crystal, space group, case, functional, remark, result, lab value
Ge4SSeTe2, R-3m, -, HSE, -, calculated smallest valence-to-conduction band gap at the same k-point 0.524 eV, -
C4O6, P2_1/c, -, evGW0@r2SCAN, -, calculated smallest valence-to-conduction band gap at the same k-point 6.643 eV, -
CdGaAlSTeSe2, P1, -, TM, -, volume 26 A^3/atom, -
Ca2AgO6I, R3, "+4.5% uniaxial strain along [1-100], other dimensions held", GGA-PBEsol, -, static dielectric constant κ 10, -
Sn4PbSe5, I4/m, at p = 8 GPa, LDA, -, volume 23 A^3/atom, -
ScInF4, C2/c, -, r²SCAN, -, calculated smallest valence-to-conduction band gap at the same k-point 2.976 eV, -
Cd2MgHg2ZnS6, Cm, -2% biaxial strain in the (001) plane, r²SCAN, -, elastic strain energy 4.675 meV per atom; average in-plane stress (σxx + σyy)/2 (tensile > 0) -1.574 GPa, -
VNb3, P4/mmm, -, MACE-MPA-0 (machine-learned potential), -, VRH shear modulus G 14.57 GPa; VRH Young's modulus 42.40 GPa; C11 185.0 GPa; C12 175.3 GPa; C13 117.3 GPa; C33 221.7 GPa, -
ordered W0.125Mo0.875, Cmmm, -, vdW-DF2, -, calculated VBM–CBM gap 0.0 eV, -
CaMgZn2Al2, P-3m1, -, PBEsol+D3(BJ), -, density of electronic states g(E) within roughly 0.2 eV on either side of the Fermi level 0.376 states/eV per atom, -
Zr2CuAs4, P-4m2, -, r²SCAN, -, length of lattice vector a 3.766 angstrom; lattice parameter c 9.146 angstrom; mass density 6.987 g cm⁻³; ⟨dNN⟩ 2.594 angstrom; shortest Cu nearest-neighbour distance 2.388 angstrom; longest Cu–neighbour distance in the first coordination sphere 2.388 angstrom, -
ZnWSe4, C2/c, at 1.5 GPa, rVV10, -, lowest zone-center optical phonon frequency (negative if imaginary) 26.65 cm⁻¹, -
CsCuClBr, Cmcm, -, AM05, -, volume 30 A^3/atom, -
LaPtGe, I4_1md, -, PET-OMat-S (machine-learned potential), -, volume 23 A^3/atom, -
Ba2AuCu2, R-3m, -, HSE, -, volume 34 A^3/atom, -
In4AuSb5, I-4, at the lattice parameters of In4GaSb5, r²SCAN, -, density of electronic states g(E) within roughly 0.2 eV on either side of the Fermi level 0.467 states/eV per atom, -
AuAg2Zn, P4/mmm, -, r2SCAN+SOC, -, calculated VBM–CBM gap 0.0 eV, -
Co2In3, P-3m1, -, HSE, doubtful, formation energy per atom 0.0 eV per atom, -
RePt5, Cmmm, -, r²SCAN, -, mass density 21.25 g cm⁻³; ⟨dNN⟩ 2.728 angstrom; length of lattice vector a 3.899 angstrom; b lattice parameter 11.86 angstrom; lattice parameter c 3.925 angstrom; mean distance between the rhenium site and the 12 closest atoms 2.746 angstrom, -
B20 CoSi, P213, +2.4% uniaxial strain along [110], GGA-PBEsol, without LO-TO splitting, top zone-centre optical mode 438 cm⁻¹, "unstrained CoSi (P213): highest zone-centre phonon = 420 cm⁻¹ (single crystal, infrared reflectivity)"
V3Pb, Cmcm, -, SevenNet-0 (machine-learned potential), doubtful, lowest zone-center optical phonon frequency (negative if imaginary) 46.73 cm⁻¹, -
A15 Mo3Sn, Pm-3n, "+1.6% biaxial strain in the (110) plane, other dimensions held", HSE, without LO-TO splitting, top zone-centre optical mode 236 cm⁻¹, -
Hf2Zr2O, P4/mmm, -, SevenNet-0 (machine-learned potential), -, lowest zone-center optical phonon frequency (negative if imaginary) -51.49 cm⁻¹, -
SrVZnF6, P312, -, WC, -, effective mass of electrons 0.68 m₀, -